formula & symmetry & case & experimental value & theory & remark & result \\
\hline
InNbO4 (indium orthoniobate) & Pnc2 & - & - & HSE06 & - & calculated band gap 4.90 eV \\
Pb4SSe2Te & P2/m & - & - & M06-SX & - & calculated smallest direct gap 0.711 eV \\
ordered Ga2Si0.5Ge0.5S & I-4 & - & - & HSE06 & - & calculated band gap 1.83 eV \\
LiCa2PO & P4/mmm & - & - & r2SCAN50 & - & calculated band gap 3.50 eV \\
TiWCu & P4/nmm & - & - & EAM (force field) & - & bulk modulus 146 GPa \\
Ca2CdTe2S & Immm & - & - & WC & - & volume 27.5 Å³ per atom \\
LaCu4In & Cmmm & - & - & HSE03 & without LO-TO splitting & highest zone-center phonon frequency 211 cm⁻¹ \\
Pb2CdS3 & Immm & +3% biaxial strain in the (001) plane & - & r2SCAN & - & lattice constant a 4.177 Å; lattice constant b 6.073 Å; lattice constant c 12.04 Å; density 6.774 g/cm³; mean distance to the nearest neighbour 2.821 Å; shortest distance from Cd to its first shell of neighbours 2.749 Å \\
GdCuO2 & P63/mmc & at 3 GPa & - & HSE06 & - & net magnetic moment 1.75 μB per atom \\
KSbS2 & P-3m1 & - & - & PBEsol & - & mean electron effective mass 0.22 electron masses \\
ordered Cs0.25Rb1.75Te & Pm & - & - & SCAN+rVV10 & - & mean electron effective mass 0.27 electron masses \\
ordered Sc0.5Ga0.5N & P2/m & +1.2% biaxial strain in the (100) plane & - & RS-DDH & - & calculated band gap 2.20 eV \\
IrNiIn4 & P4/mmm & on the lattice of IrNiSn4 & - & PET-OMat-S (machine-learned potential) & - & lowest optical phonon at the zone centre (negative if imaginary) 76.38 cm⁻¹ \\
CsI2 & C2/m & - & - & HSE06 & - & volume 59.3 Å³ per atom \\
Ca2ZrSnN4 & P2/m & at 2 GPa & - & HSE06 & - & lowest optical phonon at the zone centre (negative if imaginary) 101.7 cm⁻¹ \\
YNi2Si2 & I4/mmm & - & - & PBEsol+SOC & - & density of states within about 0.4 eV of the Fermi level 0.650 states/eV per atom \\
In4AsSb3 & Pmm2 & +1% biaxial strain in the (001) plane & - & r2SCAN & - & calculated band gap 0.00 eV \\
In3Al2P2Bi3 & R3m & - & - & r2SCAN & - & density of states within about 0.2 eV of the Fermi level 0.067 states/eV per atom \\
Zr3NbN2 & Amm2 & - & - & MS-PBEl & - & calculated band gap 0.00 eV \\
AuGaTe2 & I-42d & +2.4% uniaxial strain along [110] & - & MACE-MPA-0 (machine-learned potential) & - & energy relative to the unstrained cell 2.258 meV/atom; uniaxial stress, positive in tension 0.968 GPa \\
HgGeF6 & R-3 & - & - & r2SCAN & without LO-TO splitting & highest zone-center phonon frequency 633 cm⁻¹ \\
Mg2CdZnTe4 & P-4m2 & - & - & WC & - & formation energy -0.55 eV per atom \\
smithsonite (ZnCO3) & R-3c & -1% biaxial strain in the (11-20) plane & - & PET-MAD-S 1.6 (machine-learned potential) & - & energy relative to the unstrained cell 1.303 meV/atom; mean in-plane stress, positive in tension -2.244 GPa \\
Rh3Pt & I4/mmm & - & - & LDA & - & volume 13.6 Å³ per atom \\
ordered Ba0.5Ca0.5IrGe3 & Amm2 & - & - & r2SCAN & - & density of states within about 0.2 eV of the Fermi level 0.365 states/eV per atom; shear modulus (Hill average) 44.09 GPa; Young's modulus (Hill average) 114.4 GPa; Poisson's ratio (Hill average) 0.297; longitudinal speed of sound in a polycrystal 4.335 km/s; transverse speed of sound in a polycrystal 2.330 km/s \\
Nb6WAl & Pm-3 & - & - & rev-vdW-DF2 & doubtful: it includes the strain energy of another functional's geometry & formation energy -0.10 eV per atom \\
B2 NiMn & Pm-3m & - & volume = 13.23 Å³/atom (diffraction) & PBEsol & - & volume 11.8 Å³ per atom \\
MgSc2HfO6 & R3 & - & - & RPA@r2SCAN & doubtful: it includes the strain energy of another functional's geometry & formation energy -3.63 eV per atom \\
BeCu2Cl4 & I-42m & at 16 GPa & - & r2SCAN & without LO-TO splitting & highest zone-center phonon frequency 628 cm⁻¹ \\
As3P & P-3m1 & - & - & optPBE-vdW & - & formation energy 0.03 eV per atom \\
CaBi2O4 & R-3m & - & - & r2SCAN+rVV10 & - & density 6.823 g/cm³; mean distance to the nearest neighbour 2.141 Å; lattice constant a 3.912 Å; lattice constant c 28.76 Å; mean distance from the Ca site to its 6 nearest neighbours 2.457 Å \\
PbSnSSe & R3m & - & - & PET-OMAD-S (machine-learned potential) & without LO-TO splitting & highest zone-center phonon frequency 214 cm⁻¹ \\